Calculated properties

AuCu3-type YPt3, (001) in-plane biaxial strain of -1% | DFT-PBEsol | volume 17 Å³/atom; vs lab value: unstrained YPt3 (Pm-3m): volume = 16.93 Å³/atom (diffraction)
calcium bismuthide (P-3m1) | DFT-PBEsol | bulk modulus 33 GPa
TaVCN (P-6m2) | DFT-PBEsol | lowest optical phonon at the zone centre (negative if imaginary) 221.9 cm⁻¹
ZrWN (P3m1) | WC | theoretical band gap 0.0 eV
Hf2NbCN2 (P-3m1) | PET-OMat-S (machine-learned potential) | volume 12 Å³/atom
Hf2TaC2N (P-3m1) | DFT-r2SCAN | energy of formation -1.3 eV/atom
NiAs-type SnCu (P63/mmc), +2% uniaxial strain along [0001] | DFT-PBE | density of states within about 0.2 eV of the Fermi level 0.333 states/eV per atom | mean Fermi velocity 11.46 10⁵ m/s
rock-salt ZrN (Fm-3m), +2.25% shear strain between [110] and [001] | PET-MAD-S 1.6 (machine-learned potential) | energy relative to the unstrained cell 1.872 meV/atom | shear stress 2.208 GPa
Hf2Pd (I4/mmm), using the Hf2Au cell parameters | DFT-r2SCAN | resistivity times mean free path, ρλ (in the basal plane) 14.58 10⁻¹⁶ Ω m² | resistivity times mean free path, ρλ (along c) 9.091 10⁻¹⁶ Ω m²
zinc blende cadmium sulfide (F-43m), (001) in-plane biaxial strain of -3.6% | DFT-PBE | volume 25 Å³/atom; vs lab value: unstrained CdS (F-43m): volume = 24.81 Å³/atom (diffraction)
ullmannite (nickel antimony sulfide) | DFT-PBEsol | Poisson's ratio (Hill average) 0.279 | longitudinal speed of sound in a polycrystal 5.256 km/s | transverse speed of sound in a polycrystal 2.910 km/s | elastic Debye temperature 377.3 K; vs lab value: Debye temperature = 310 K (calorimetric, low-temperature heat capacity)
Na2Te (Fm-3m) | DFT-PBE | mean electron mass 0.22 m_e
NaCl-type zinc telluride | DFT-r2SCAN | volume 23 Å³/atom; vs lab value: ZnTe (F-43m): volume = 28.22 Å³/atom (diffraction)
NbMoN2 (Pmm2) | DFT-r2SCAN | density of states within about 0.2 eV of the Fermi level 0.386 states/eV per atom | mean Fermi velocity 4.670 10⁵ m/s
ordered Zr0.25Ti0.75N (Cmmm) | DFT (LDA) | volume 10 Å³/atom
Ruddlesden-Popper barium orthostannate (I4/mmm), uniaxial strain ε = -0.8% along [001] | rigid-ion Morse (force field) | volume 16 Å³/atom; vs lab value: unstrained Ba2SnO4 (I4/mmm): volume = 16.17 Å³/atom (diffraction)
calcium fluoride (Fm-3m), pressurized to 10 GPa | PBE0@PBE | theoretical smallest direct gap 11.17 eV; vs lab value: CaF2 (Fm-3m) at ambient pressure: smallest direct gap = 12.1 eV (far-UV reflectance)
tantalum phosphide (I41md) | DFT-PBE | volume 16 Å³/atom
cubic diamond (carbon), +1.6% biaxial strain parallel to (001), zero out-of-plane strain | DFT-PBEsol (remark: doubtful) | energy relative to the unstrained cell 10.28 meV/atom
sphalerite (zinc sulfide) | DFT-PBE | volume 20 Å³/atom; vs lab value: volume = 20.51 Å³/atom (diffraction)
beryllium hydride (P42/mnm) | DFT-PBEsol (remark: without LO-TO splitting) | top optical phonon 1747 cm-1
γ-TiAl (P4/mmm), +3% biaxial strain in the (001) plane, other dimensions held | DFT-r2SCAN | resistivity times mean free path, ρλ (in the basal plane) 8.742 10⁻¹⁶ Ω m² | resistivity times mean free path, ρλ (along c) 10.93 10⁻¹⁶ Ω m² | mean in-plane stress, positive in tension 7.327 GPa
fcc calcium (Fm-3m) | MACE-MPA-0 (machine-learned potential) | volume 43 Å³/atom; vs lab value: volume = 43.34 Å³/atom (diffraction)
Rb2PtC2 (P-3m1) | WC | volume 26 Å³/atom; vs lab value: volume = 26.08 Å³/atom (diffraction)